Simulation summary

1. CdMnTe2 [No. 8], +3% uniaxial deformation along [100], cell otherwise fixed: PBE (remark: doubtful) hole effective mass m_h* harmonically averaged over directions 0.303 mₑ
2. CuPdNiGa [No. 216], under 2.5 GPa pressure: PBE V/N 12.9 Å3/atom
3. La2SbO2 [No. 139]: MACE-MPA-0 (machine-learned potential) V/N 22.9 Å3/atom
4. InNbO4 [No. 65], (010)-plane biaxial strain: +3.6%: PBEsol longest In bond length in the first coordination shell 2.219 Å, strain component in the direction normal to (010) -2.050 %
5. wurtzite Si0.5Ge0.5: GW (G0W0@PBE) calculated band gap 0.91 eV; vs experiment: Si0.5Ge0.5 (alloy, amorphous): optical gap = 1.43 eV (film, hydrogenated a-Si,Ge:H, about 50 at.% Ge, magnetron sputtered, Tauc plot)
6. VTaO4 [No. 109], +2% (001) biaxial strain, out-of-plane dimension fixed: PBEsol density of electronic states g(E) within roughly 0.4 eV on either side of the Fermi level 0.367 states/eV per atom, spin polarization P close to the Fermi level 95.22 %, maximum atom-resolved spin moment 1.754 μB, mean biaxial stress (tension positive) 9.714 GPa
7. InAl2GaO6 [No. 146]: BLYP+D3(BJ) mean high-frequency relative permittivity 3.974, n_avg (long-wavelength limit, mean over directions) 1.994, extraordinary minus ordinary refractive index -0.051
8. cristobalite-like GeSe2 [No. 122]: rev-vdW-DF2 calculated smallest direct gap 1.395 eV; vs experiment: GeSe2 (P21/c): band gap = 2.5 eV (crystalline)
9. Sr2Fe2O5 [Ima2], spins ferromagnetic: PBE E_f -2.20 eV/atom; vs experiment: Sr2Fe2O5 (Ima2): formation enthalpy = -509.6 kcal/mol (298 K)
10. LiLaBi2 [No. 129], +0.75% uniaxial deformation along [110]: r²SCAN mean transverse strain ε_trans -0.284 %
11. Ag4PdCuSn2 [No. 6]: PET-OMat-S (machine-learned potential) V/N 18.0 Å3/atom
12. CoPd2Ni [P4/mmm], +1.5% biaxial strain in the (110) plane: LDA calculated band gap 0.00 eV
13. HgZnSeTe [No. 160], -3% uniaxial deformation along [0001], cell otherwise fixed: PBE lowest zone-center optical phonon frequency (negative if imaginary) 28.41 cm^-1
14. ordered NbS0.5Se1.5, two-dimensional crystal: r²SCAN mean nearest-neighbour distance 2.529 Å, geometric thickness (center to center of the outermost atoms) 3.380 Å, cell parameter a 3.448 Å, b 5.978 Å, avg. NN distance at the Nb site (6 neighbors) 2.576 Å
15. SnAs [No. 225], lattice parameters set to SnSb values: PBEsol density of electronic states g(E) within roughly 0.2 eV on either side of the Fermi level 0.435 states/eV per atom, ⟨v_F⟩ 11.99 10⁵ m/s, Hill shear modulus 23.82 GPa, modulus of elasticity (Hill average) 54.95 GPa, C11 59.71 GPa, C12 9.78 GPa
16. BN [No. 225]: LDA Hill shear modulus 358.6 GPa, modulus of elasticity (Hill average) 835.6 GPa, E − E(R3m) 1644 meV atom⁻¹, Poisson's ratio (Hill) 0.165; vs experiment: BN (cubic, F-43m): Poisson's ratio = 0.12 (polycrystal, 298 K); BN (hexagonal, P63/mmc): Young's modulus = 33.8 GPa (ceramic, 298 K, hot-pressed, perpendicular to pressing direction); BN (zincblende, F-43m): shear modulus = 399 GPa (single crystal, Brillouin scattering)
17. Mg2SnSiN4 [No. 82]: mBJ calculated smallest direct gap 3.576 eV
18. ilmenite-type MgSnO3 [R-3]: LDA ρ 5.758 g cm⁻³, mean nearest-neighbour distance 2.028 Å, cell parameter a 5.234 Å, c-axis lattice parameter 13.94 Å, avg. NN distance at the Sn site (6 neighbors) 2.075 Å; vs experiment: a = 5.234 Å (rhombohedral)
19. MoAg [Cmmm], +2% uniaxial strain along [001]: PET-OMAD-S (machine-learned potential) (remark: without LO-TO splitting) top zone-centre optical mode 202 cm^-1
20. InF3 [No. 62], lattice parameters set to BiF3 values: PBEsol electron effective mass 0.43 mₑ
21. WSeTe [No. 58]: rev-vdW-DF2 V/N 23.1 Å3/atom
22. ScGe2BiSe5 [P3m1], +1% biaxial strain in the (0001) plane: rev-vdW-DF2 V/N 25.4 Å3/atom
23. MnFe3Pd4 [No. 139]: PET-OMat-S (machine-learned potential) V/N 14.1 Å3/atom
24. KAs4O6I [No. 191], (0001)-plane biaxial strain: +1%: PET-OMat-S (machine-learned potential) E(ε) − E(0) 1.998 meV atom⁻¹, mean biaxial stress (tension positive) 1.579 GPa
25. w-BAs: PBEsol V/N 13.6 Å3/atom; vs experiment: BAs (F-43m): volume = 13.63 Å³/atom (diffraction)
26. Sn3P2S3 [P-62m]: PW91 density of electronic states g(E) within roughly 0.2 eV on either side of the Fermi level 0.510 states/eV per atom
27. Sb2S3 [No. 166]: PBE+D3(BJ) V/N 23.6 Å3/atom; vs experiment: Sb2S3 (Pnma): volume = 24.37 Å³/atom (diffraction)
28. MgFeB3O7 [No. 67]: PBE+U E_f -2.54 eV/atom
29. ordered Ge0.625Si0.375 [No. 160], (0001)-plane biaxial strain: +1.5%: PET-OMat-S (machine-learned potential) V/N 23.0 Å3/atom
30. ordered In0.75Al0.25N [No. 160], (0001)-plane biaxial strain: +0.8%: PBE V/N 14.9 Å3/atom
31. Na2CoNiO4 [No. 164], (0001)-plane biaxial strain: +0.8%: PBEsol cell parameter a 2.938 Å, c-axis lattice parameter 10.33 Å, ρ 4.895 g cm⁻³, mean nearest-neighbour distance 2.048 Å, shortest bond length from O to its first coordination sphere 1.939 Å, longest O bond length in the first coordination shell 1.961 Å
32. Sc3YBN5 [No. 160]: r²SCAN V/N 10.8 Å3/atom